Calculated properties

As measured, SO2 (Aea2) has a = 6.07, b = 5.94, c = 6.14 Å (143 K, diffraction, on the paper's own axes).
Q: What does HSE06+D3 give for SO2 (sulfur dioxide) (space group Aea2, no. 41) (uniaxially strained by +1.6% along [100]) (remark: doubtful: two programs disagree under rev-vdW-DF2)?
A: The lattice parameter c is 6.252 Å.

Q: What does PET-OMat-S+D3(BJ) (machine-learned potential) give for SnHf3S7Se (space group P3m1, no. 156)?
A: The formation energy is -1.4 eV atom⁻¹.

Q: What does HSE06 give for LiAu7 (space group I4/mmm, no. 139)?
A: The N(E) within ~0.2 eV of EF is 0.252 states/eV per atom, the Voigt–Reuss–Hill shear modulus is 28.08 GPa, the E_Hill is 78.53 GPa, the elastic stiffness constant C11 is 154.0 GPa, the elastic stiffness constant C12 is 117.2 GPa and the elastic stiffness constant C13 is 116.6 GPa.

Task: estimate the PBEsol result for Ni4Co2FeMn (space group Pmm2, no. 25) (biaxially strained by -3% in the (001) plane).
Answer: N(E) within ~0.2 eV of EF 1.062 states/eV per atom, near-EF spin polarization -4.38 %, largest local magnetic moment (spin contribution) 2.920 μ_B, energy relative to the unstrained structure 17.68 meV atom⁻¹ and direction-averaged in-plane stress σip (positive for tension) -9.472 GPa

Task: estimate the PET-OMAD-S+D3(BJ) (machine-learned potential) result for Ca2PbCl6 (space group P-31m) (+0.75% biaxial strain in the (0001) plane).
Answer: atomic volume 27 Å³/atom

Task: estimate the SCAN result for Al2MgSe2Te2 (space group C2, no. 5).
Answer: electron effective mass m* 0.31 m₀

Task: estimate the MACE-MPA-0 (machine-learned potential) result for Al2LuYO6 (space group P-3m1, no. 164) (remark: without LO-TO splitting).
Answer: highest optical phonon frequency at Γ 824 1/cm

Q: What does SevenNet-0+D3(BJ) (machine-learned potential) give for BaSrCuAsO (space group Cm) (remark: doubtful: a label or description may not fit the structure that was computed)?
A: The E_rel (reference: Pm ordering, 57% unlike pairs) is 8.005 meV atom⁻¹.

Q: What does PET-OMAD-S (machine-learned potential) give for RhZnSi2 (space group P4/nmm, no. 129) (+4.5% strain along [010], no Poisson relaxation)?
A: The energy relative to the unstrained structure is 12.54 meV atom⁻¹ and the axial stress under uniaxial loading (tensile positive) is 6.225 GPa.

Q: What does optB86b-vdW give for NiRu2GeSi2 (space group P4/mmm, no. 123)?
A: The formation energy is -0.4 eV atom⁻¹.

Q: What does MS2 give for SrCuSeF (space group P4/nmm) (-1.5% biaxial strain in the (001) plane)?
A: The median energy of optical transitions is 5.851 eV.

Q: What does BEEF-vdW give for Sc4CSeS2 (space group Imma, no. 74) (Imma chemical order, 46% hetero-pairs) (remark: doubtful: it includes the strain energy of another functional's geometry)?
A: The formation energy is -1.6 eV atom⁻¹.

Task: estimate the PBEsol result for Hg3CdTe4 (space group Pmn21, no. 31) (biaxially strained by -0.75% in the (001) plane) (remark: doubtful: the gap is so narrow that the bands may be crossed or inverted).
Answer: theoretical minimum direct band gap 0.046 eV

Task: estimate the PET-OMat-S (machine-learned potential) result for TiRuNiSi3 (space group R3m) (remark: without LO-TO splitting).
Answer: highest optical phonon frequency at Γ 319 1/cm

Task: estimate the r2SCAN result for Cu5PtCo (space group R3m, no. 160) (biaxially strained by +2.4% in the (0001) plane).
Answer: net magnetization 0.3 μB per atom

Task: estimate the WC result for Al3Fe5 (space group Cmmm, no. 65) (uniaxially strained by +1.5% along [001]).
Answer: net magnetization 0.4 μB per atom